[r²SCAN+rVV10] orthorhombic perovskite calcium hafnium oxide(100) surface: specific surface energy = 1.70 J/m2
[r²SCAN+rVV10] AgCdGaTe3 (space group C222_1): bulk elastic modulus = 46 GPa
[r2SCAN] TiCo3Ga2 (space group P-3m1): average volume per atom = 12.1 Å^3/atom
[r2SCAN] L12 MgAg3 (space group Pm-3m): average volume per atom = 17.4 Å^3/atom [experiment: volume = 17.34 Å³/atom (diffraction)]
[r2SCAN] ZnAlSbTe (space group R3m): ε∞ (r2SCAN) = 9.07
[derived from AMSET without the carriers' screening of phonons (r²SCAN's bands fitted to HSE06's, with spin-orbit coupling), and from the phonons' Boltzmann equation (r²SCAN+rVV10)] Mg3Sb2 (space group P-3m1), temperature: 900, bands: hse06, carriers: holes, doping: 19: maximum p-type thermoelectric figure of merit at 900 K (κL scaled from 300 K) = 0.68
[r²SCAN+rVV10] Cd3SeS2 (space group Cmc21), temperature: 300: lattice thermal conductivity along the most conductive direction at room temperature (BTE, r2SCAN) = 6.19 W m-1 K-1, average lattice thermal conductivity κL at room temperature without isotope scattering (Boltzmann transport equation, r2SCAN) = 5.71 W m-1 K-1, τ_4ph⁻¹/τ_tot⁻¹ for heat-carrying modes (r2SCAN-BTE, T = 300 K) = 35.5 %, thermal-conductivity-weighted median phonon mean free path at room temperature from r2SCAN BTE calculations = 152.2 nm, r2SCAN phonon thermal conductivity in the a direction at room temperature from Boltzmann transport theory = 5.45 W m-1 K-1, lattice thermal conductivity along the b axis at room temperature (BTE, r2SCAN) = 5.23 W m-1 K-1
[an optimally tuned hybrid (PBE-based)] Al5As3Se3 (space group Cm): tuned short-range Fock exchange fraction α = 39.0 %, spread of the Wannier function used for tuning = 2.33 Å²